## AuBa2P (No. 225), -0.75% biaxial strain in the (111) plane
HISS+SOC results
theoretical E_g^dir: 1.388 eV

## Ca3PIBr2 (No. 123)
HSE06 results
theoretical E_g^dir: 2.287 eV
hole effective mass (harmonic mean over directions): 0.419 m_0
arithmetic mean of the Voigt and Reuss shear moduli: 23.75 GPa
isotropic Young's modulus in the Voigt–Reuss–Hill (VRH) scheme: 58.47 GPa
elastic constant C11: 79.94 GPa
elastic constant C12: 10.90 GPa

## V2ZnO6 (No. 38), +2% biaxial strain in the (001) plane, other dimensions held
DD-r2SCANH results
theoretical E_g^dir: 4.657 eV
expt.: unstrained V2ZnO6 (C2/m): smallest direct gap 2.6 eV (powder, diffuse reflectance)

## CuAt (No. 216)
LAK results
theoretical E_g^dir: 0.271 eV

## GaSc6YN8 (No. 65)
BEEF-vdW results
theoretical E_g^dir: 0.360 eV

## beta-BeO
DD-PBE0 results
theoretical E_g^dir: 10.70 eV
expt.: BeO (wurtzite, P63mc): band gap 10.6 eV

## MgGeN2 (No. 166), +0.5% uniaxial strain along [11-20]
LDA results
theoretical E_g^dir: 2.692 eV
expt.: MgGeN2 (Pna21): band gap 4.28 eV (film, optical transmittance)

## KAg2PO3S (Cm)
LDA results
theoretical E_g^dir: 1.530 eV

## InAlS2 (C2/c), on the lattice of InAlSe2
PBEsol results
theoretical E_g^dir: 1.019 eV

## Cl3F (No. 36)
rVV10 results
theoretical E_g^dir: 2.111 eV

## paratellurite (TeO2)
HSE06 results
theoretical E_g^dir: 4.218 eV
expt.: smallest direct gap 3.79 eV (alpha-TeO2 (paratellurite), powder, diffuse reflectance spectroscopy)

## ScAlN2 (C2/m)
HSE06 results
theoretical E_g^dir: 2.836 eV

## Cd3SeTe2 (No. 44)
MS-B86bl results
theoretical E_g^dir: 0.744 eV

## ordered In0.5Al0.5P0.5As0.5 (No. 25), -3.6% biaxial strain in the (010) plane, other dimensions held
WC results
theoretical E_g^dir: 1.087 eV

## W2BaSe6 (No. 12)
HISS+SOC results
theoretical E_g^dir: 1.249 eV
arithmetic mean of the Voigt and Reuss shear moduli: 14.96 GPa
isotropic Young's modulus in the Voigt–Reuss–Hill (VRH) scheme: 40.34 GPa
ν_H: 0.348
polycrystalline P-wave velocity: 3.177 km s⁻¹
polycrystalline transverse sound velocity: 1.532 km s⁻¹

## GeCu2O4 (No. 15), +2.4% uniaxial strain along [100]
B1WC results
theoretical E_g^dir: 3.004 eV
maximum atom-resolved spin moment: 0.692 μB
expt.: unstrained GeCu2O4 (I41/amd): ordered moment 0.89 μB (for Cu, 2 K, neutron powder diffraction)

## InYNa2O4 (No. 10)
optB86b-vdW results
theoretical E_g^dir: 2.565 eV

## LiNbO3-type TiZnO3, +3% biaxial strain in the (0001) plane, other dimensions held
DD-r2SCANH results
theoretical E_g^dir: 5.151 eV
expt.: unstrained TiZnO3 (R-3): band gap 3.1 eV

## ordered AlP0.5As0.375Sb0.125 (No. 156), -1.5% uniaxial strain along [11-20]
WC results
remark: doubtful: the gap is so narrow that the bands may be crossed or inverted
theoretical E_g^dir: 0.376 eV

## ordered Ba0.75Sr0.25O (No. 221), +3% shear strain between [110] and [001]
HSE06 results
theoretical E_g^dir: 3.443 eV

## ordered ZnS0.5Se0.5 (No. 122), +0.5% biaxial strain in the (110) plane
HSE06 results
theoretical E_g^dir: 2.728 eV
elastic strain energy: 0.436 meV per atom
mean in-plane stress σ_∥ (positive = tensile): 0.646 GPa

## ordered GaTe0.125Se0.875 (No. 156), -0.75% uniaxial strain along [11-20]
HSE06+D3(BJ) results
theoretical E_g^dir: 1.434 eV

## ordered Sc0.25Ga0.5Al0.25N (No. 111)
PBE0 results
theoretical E_g^dir: 4.827 eV

## InCsO2 (No. 166)
M06-HF results
theoretical E_g^dir: 10.89 eV

## Al3P2As (P3m1), +0.75% uniaxial strain along [1-100]
HSE06 results
theoretical E_g^dir: 3.208 eV

## ordered Fr3SeI0.5Br0.5 (No. 187), +2% biaxial strain in the (0001) plane
DD-r2SCANH results
theoretical E_g^dir: 3.153 eV

## LiCsS (No. 129)
DD-r2SCANH results
theoretical E_g^dir: 4.434 eV

## AuScS2 (No. 160)
DD-PBE0+SOC results
theoretical E_g^dir: 1.925 eV

## GaAl3N2P2 (Pm), +1.5% uniaxial strain along [001]
revM06 results
theoretical E_g^dir: 3.094 eV

## NaLiSO4 (No. 82)
r2SCAN results
theoretical E_g^dir: 6.482 eV

## ordered BaTeSe0.5S0.5 (No. 1), +2.4% biaxial strain in the (001) plane, other dimensions held
MS0 results
theoretical E_g^dir: 0.776 eV

## 2H-SiC, -0.8% uniaxial strain along [1-100]
B1WC results
theoretical E_g^dir: 5.056 eV
expt.: unstrained SiC (3C, F-43m): smallest direct gap 6.0 eV (298 K)